First-principles data

MgTa2N4 in #63; r²SCAN; calculated density: 9.45 g cm⁻³; energy above the lowest-energy combination of other phases: 89 meV atom⁻¹; cohesive energy: 6.46 eV atom⁻¹
Al6Ge5 in #167; r²SCAN; computed energy band gap: 0.68 eV
strontium copper tellurate in #87; r²SCAN; maximum atomic magnetic moment μ_max: 0.68 μ_B; saturation magnetization: 0.00 T; magnetic energy difference ΔE = E_other − EFM (lowest-energy other order): -2 meV per magnetic atom [experiment: ordered moment 0.69 μB (for Cu, at 1.5 K, by neutron diffraction)]
Sr2Au2Sn in Immm; r2SCAN+rVV10; calculated density: 8.49 g cm⁻³; energy above the lowest-energy combination of other phases: 12 meV atom⁻¹; cohesive energy: 3.79 eV atom⁻¹; electronic DOS g(EF): 0.25 per eV per atom
MgHgTe2 in R3m; r2SCAN+rVV10; calculated density: 5.86 g cm⁻³; energy above the lowest-energy combination of other phases: 11 meV atom⁻¹; cohesive energy: 2.48 eV atom⁻¹
Ti2ReHg in #123; Ziman's formula (on r2SCAN's electron-phonon coupling, with PBEsol's spin-orbit correction); d ln ρe-ph/dT at T = 300 K (r2SCAN, SOC-corrected where applicable): 0.368 % per K
Al4C3 in P63mc; HSE; volume per atom: 11.4 A^3/atom [experiment: Al4C3 (R3m): volume 11.39 Å³/atom (diffraction)]
eta-carbide Mo6Fe6C; r²SCAN; net magnetic moment μ: 1.06 μB/atom
Sc5Sb4S in #12; r²SCAN; modulus of elasticity in shear: 45 GPa; modulus of elasticity: 112 GPa
Ba2ZnAs2 in #72, start: r²SCAN; G0W0@r2SCAN; smallest vertical quasi-particle gap at the G₀W₀ level with an r²SCAN reference: 1.53 eV; direct QP gap minus fundamental QP gap (G_0W_0 from r2SCAN): 0.15 eV
K2PtC2 in #164; r²SCAN; formation energy: -0.18 eV atom⁻¹
SrPrAl3O7 in #35; HSE (remark: 4f levels left out); computed minimum vertical gap between the valence and conduction bands: 6.23 eV
ZnGeTeO6 in P312, (0001) surface; r2SCAN+rVV10; ionisation energy: 7.92 eV
Sr2CuGeSi2 in #69; GGA-PBEsol; phonon-limited resistivity along the most conductive direction at 300 K: 40.23 micro-ohm cm; resistivity anisotropy ρ_max/ρ_min: 2.89; phonon-limited electrical resistivity at 77 K from the Ziman formula: 8.41 micro-ohm cm; phonon-limited temperature coefficient of resistivity α (300 K): 0.371 % per K; Drude relaxation time at 300 K: 26.1 fs; plasma frequency (PBEsol): 1.79 eV
Hf5ZnSb3(11-22) in #193; r²SCAN; surface energy γ: 1.45 J/m2
delta-AuSn in #194; the Boltzmann equation for a metal (r2SCAN, scaled by Ziman's formula, with PBEsol's spin-orbit correction); Ziman resistivity ρe-ph at T = 77 K (r²SCAN plus SOC correction, if any): 2.96 micro-ohm cm
Fe7Ga in #139; r2SCAN, from the optical spectrum; intraband plasma energy ħω_p: 4.76 eV
In6WO12 in #148; r²SCAN; formation energy: -1.94 eV atom⁻¹
Mg3ZnSe4 in #31, temperature: 300, mass of: Zn, mass: 115.0; Boltzmann equation in r2SCAN+rVV10, with Zn's mass set to 115; wave-like tunneling fraction of the lattice thermal conductivity at 300 K from the Boltzmann transport equation in r2SCAN with the mass of one element altered: 1.44 %; four-phonon scattering fraction for heat-carrying modes at 300 K from the Boltzmann transport equation with r2SCAN and an altered atomic mass for one element: 14.6 %; κ-weighted median phonon MFP at 300 K with mass substitution on one element (Boltzmann transport, r2SCAN meta-GGA): 111.2 nm; lattice thermal conductivity along the a axis at 300 K from the Boltzmann transport equation in r2SCAN with the atomic mass of one element changed: 8.06 W/m-K; κl,b (300 K, BTE, r2SCAN, mass substitution on one element): 7.26 W/m-K; κL along c at 300 K (r2SCAN BTE, mass of one atomic species changed): 8.30 W/m-K
Zr12Tl3Sn in #47; r²SCAN; calculated density: 8.42 g cm⁻³; energy above the lowest-energy combination of other phases: 8 meV atom⁻¹; cohesive energy: 5.09 eV atom⁻¹; electronic DOS g(EF): 0.92 per eV per atom
Sr2Mg2Sb3 in #12; r2SCAN+rVV10; volume per atom: 31.1 A^3/atom
SnS2O6F2 in #14; r2SCAN+rVV10; formation energy: -1.61 eV atom⁻¹
CsDyCdTe3 in #63; HSEsol (remark: 4f levels left out); computed minimum vertical gap between the valence and conduction bands: 2.15 eV; computed Eg (with SOC): 1.84 eV
AlSiO3 in #162; HSE; computed minimum vertical gap between the valence and conduction bands: 7.25 eV